DFT results

monoclinic sodium calcium indium chloride (NaCa2InCl8) (#10) by r2SCAN+rVV10 => average volume per atom 26.1 A^3/atom
orthorhombic NiGeS3 (#38) by r2SCAN+rVV10 => average volume per atom 24.9 A^3/atom
triclinic C14H12CoN8 (#2) by r2SCAN+rVV10 => average volume per atom 9.6 A^3/atom
tetragonal intermetallic Ca2Pt5Cu2In (#127) by r2SCAN meta-GGA => average volume per atom 17.1 A^3/atom
YCo3Si2 (P6/mmm) by r2SCAN meta-GGA => average volume per atom 13.4 A^3/atom
monoclinic titanium vanadium zinc carbide (Ti4V2Zn3C3) (#15) by r2SCAN meta-GGA => average volume per atom 13.0 A^3/atom
tetragonal Ba2Cu3O4Br2 (#139) by r2SCAN meta-GGA => average volume per atom 20.7 A^3/atom [measured: volume = 20.31 Å³/atom (diffraction)]
orthorhombic Ag2CdBr2Cl2 (#31) by r2SCAN+rVV10 => average volume per atom 27.7 A^3/atom
triclinic V2Si2O7 (#2) by r2SCAN+U => average volume per atom 10.8 A^3/atom
tetragonal intermetallic Mn2FeIr (#139) by r2SCAN meta-GGA => average volume per atom 13.2 A^3/atom
hexagonal intermetallic YNi2Cu3 (#191) by r2SCAN meta-GGA => average volume per atom 13.9 A^3/atom
CoPt2Te6 (C2/m) by r2SCAN+rVV10 => average volume per atom 26.1 A^3/atom
CoIr2Pd (R-3m) by r2SCAN meta-GGA => average volume per atom 13.7 A^3/atom
KHg2MnCl8 (P-1) by r2SCAN+U+rVV10 => average volume per atom 25.4 A^3/atom
L10 PtZn by r2SCAN meta-GGA => average volume per atom 14.2 A^3/atom [measured: volume = 14.40 Å³/atom (diffraction)]
monoclinic intermetallic MnPt6Cu5 (#10) by r2SCAN meta-GGA => average volume per atom 13.7 A^3/atom
tetragonal K4TeO5 (#79) by r2SCAN meta-GGA => average volume per atom 17.9 A^3/atom
monoclinic iron scandium fluoride (FeScF5) (#14) by r2SCAN+U => average volume per atom 14.4 A^3/atom
trigonal intermetallic ZrMo3Fe8 (#156) by r2SCAN meta-GGA => average volume per atom 13.5 A^3/atom
tetragonal sodium calcium titanium oxide (Na2CaTiO4) (#121) by r2SCAN meta-GGA => average volume per atom 15.3 A^3/atom
rhombohedral intermetallic Sc3MgCu4 (#166) by r2SCAN meta-GGA => average volume per atom 16.5 A^3/atom
TaFeGa (P-62m) by r2SCAN meta-GGA => average volume per atom 14.2 A^3/atom
tetragonal intermetallic V2FeNi (#123) by r2SCAN meta-GGA => average volume per atom 12.4 A^3/atom
monoclinic intermetallic Zr2Mn7 (#8) by r2SCAN meta-GGA => average volume per atom 16.2 A^3/atom
tetragonal barium indium uranium oxide (Ba2InUO6) (#87) by r2SCAN+U => average volume per atom 15.8 A^3/atom
tetragonal cadmium aluminum chromium sulfide (CdAlCrS4) (#91) by r2SCAN meta-GGA => average volume per atom 19.4 A^3/atom
monoclinic Pb3VBr2Cl6 (#12) by r2SCAN+U+rVV10 => average volume per atom 29.7 A^3/atom
Pd14PtZn (P4/mmm) by r2SCAN meta-GGA => average volume per atom 14.9 A^3/atom
cubic radium cadmium osmium oxide (Ra2CdOsO6) (#225) by r2SCAN meta-GGA => average volume per atom 14.9 A^3/atom
tetragonal scandium titanium zinc carbide (ScTi2ZnC) (#123) by r2SCAN meta-GGA => average volume per atom 15.4 A^3/atom
Sc2Rh5In (Pbam) by r2SCAN meta-GGA => average volume per atom 15.6 A^3/atom
monoclinic calcium nickel rhodium carbide (Ca4Ni2RhC5) (#12) by r2SCAN meta-GGA => average volume per atom 16.0 A^3/atom